Formula; Space group; Case; measured; Theory; Remark; Result
vacancy-ordered double perovskite HfCs₂I₆; -; -; -; r2SCAN; -; "shear modulus (Hill average) 5.68 GPa; Young's modulus (Hill average) 14.35 GPa; elastic constant C11 15.26 GPa; elastic constant C12 7.52 GPa; elastic constant C44 7.35 GPa"
wurtzite GaAs; -; -; GaAs (F-43m): shear modulus 46.6 GPa, Young's modulus 117 GPa; GFN1-xTB (tight binding); -; "shear modulus (Hill average) 30.18 GPa; Young's modulus (Hill average) 76.75 GPa; energy relative to the zinc blende structure 3.66 meV/atom"
ScGaN2; P4/mmm; on the lattice of ScAlN2; -; PBE; -; "shear modulus (Hill average) 156.9 GPa; Young's modulus (Hill average) 388.0 GPa; elastic constant C11 477.5 GPa; elastic constant C12 109.5 GPa; elastic constant C13 153.7 GPa; elastic constant C33 419.6 GPa"
cubic strontium selenide (SrSe); Fm3̄m, no. 225; on the lattice of SrTe; -; PBEsol; -; "shear modulus (Hill average) 17.52 GPa; Young's modulus (Hill average) 39.48 GPa; elastic constant C11 36.13 GPa; elastic constant C12 8.36 GPa; elastic constant C44 20.47 GPa"
In3GaTe2Se2; P3m1; -; -; PBE+D3(BJ); doubtful; "shear modulus (Hill average) 13.51 GPa; Young's modulus (Hill average) 34.49 GPa; elastic constant C11 57.96 GPa; elastic constant C12 18.51 GPa; elastic constant C13 12.32 GPa; elastic constant C33 36.89 GPa"
In5P3Bi2; I-4m2; -; -; r2SCAN; -; "shear modulus (Hill average) 23.47 GPa; Young's modulus (Hill average) 61.16 GPa; elastic constant C11 91.18 GPa; elastic constant C12 24.32 GPa; elastic constant C13 40.45 GPa; elastic constant C33 73.53 GPa"
zinc-blende BP; F4̄3m, no. 216; -; shear modulus 157 GPa (polycrystal, derived from nanoindentation modulus and X-ray bulk modulus), Young's modulus 324 GPa, C11 315 GPa (cubic, single crystal, 298 K), C12 100 GPa (zincblende, 298 K, Brillouin scattering), C44 160 GPa (zincblende, 298 K, Brillouin scattering), Poisson's ratio 0.19; GFN1-xTB (tight binding); -; "shear modulus (Hill average) 135.0 GPa; Young's modulus (Hill average) 317.3 GPa; elastic constant C11 304.5 GPa; elastic constant C12 92.03 GPa; elastic constant C44 158.4 GPa; Poisson's ratio (Hill average) 0.175"
CoPtNi2; Pmmm; -; -; MACE-MPA-0 (machine-learned potential); -; "shear modulus (Hill average) 89.54 GPa; Young's modulus (Hill average) 234.9 GPa; Poisson's ratio (Hill average) 0.312; longitudinal speed of sound in a polycrystal 5.112 km/s; transverse speed of sound in a polycrystal 2.674 km/s; elastic Debye temperature 385.6 K"
trigonal gallium aluminum phosphide (GaAlP₂); P3m1, no. 156; -; -; MACE-MPA-0 (machine-learned potential); -; "shear modulus (Hill average) 43.67 GPa; Young's modulus (Hill average) 112.3 GPa; elastic constant C11 147.2 GPa; elastic constant C12 64.49 GPa; elastic constant C13 44.57 GPa; elastic constant C33 186.1 GPa"
wurtzite HgTe; -; -; HgTe (F-43m): shear modulus 14.6 GPa (290 K, Hill average from single-crystal stiffnesses), Young's modulus 39.4 GPa (290 K, Hill average from single-crystal stiffnesses); Stillinger-Weber (force field); -; "shear modulus (Hill average) 14.44 GPa; Young's modulus (Hill average) 38.89 GPa; elastic constant C11 62.67 GPa; elastic constant C12 33.65 GPa; elastic constant C13 30.61 GPa; elastic constant C33 65.70 GPa"
Hf5NbN6; C2/m; -; -; MACE-MPA-0 (machine-learned potential); -; "shear modulus (Hill average) 118.3 GPa; Young's modulus (Hill average) 310.8 GPa; Poisson's ratio (Hill average) 0.314; longitudinal speed of sound in a polycrystal 5.837 km/s; transverse speed of sound in a polycrystal 3.041 km/s; elastic Debye temperature 447.9 K"
tetragonal lithium mercury oxide (Li₆HgO₄); P4₂/nmc, no. 137; -; -; MACE-MPA-0 (machine-learned potential); doubtful: the cell is unstable against strain in DFT; "shear modulus (Hill average) 27.80 GPa; Young's modulus (Hill average) 74.18 GPa; elastic constant C11 113.1 GPa; elastic constant C12 72.15 GPa; elastic constant C13 37.42 GPa; elastic constant C33 150.4 GPa"
orthorhombic Ni₃Co₃Sn₂ intermetallic; Pmm2, no. 25; -; -; PET-OMat-S (machine-learned potential); -; "shear modulus (Hill average) 52.48 GPa; Young's modulus (Hill average) 141.7 GPa; Poisson's ratio (Hill average) 0.350; longitudinal speed of sound in a polycrystal 4.906 km/s; transverse speed of sound in a polycrystal 2.356 km/s; elastic Debye temperature 335.8 K"
monoclinic Zn₅Cd₅S₂Se₈; Cm, no. 8; -; -; PET-MAD-S 1.6 (machine-learned potential); -; "shear modulus (Hill average) 21.29 GPa; Young's modulus (Hill average) 56.63 GPa"
orthorhombic Co₃Pd₃Ni₂ intermetallic; Pmm2, no. 25; -; -; EAM (force field); -; "shear modulus (Hill average) 53.73 GPa; Young's modulus (Hill average) 145.7 GPa; Poisson's ratio (Hill average) 0.356; longitudinal speed of sound in a polycrystal 4.889 km/s; transverse speed of sound in a polycrystal 2.313 km/s; elastic Debye temperature 332.3 K"
cubic rubidium chromium sulfide (Rb₄CrS₄); P4̄3m, no. 215; -; -; PET-OMat-S (machine-learned potential); -; "shear modulus (Hill average) 5.91 GPa; Young's modulus (Hill average) 15.23 GPa; elastic constant C11 23.12 GPa; elastic constant C12 6.54 GPa; elastic constant C44 4.69 GPa; Poisson's ratio (Hill average) 0.290"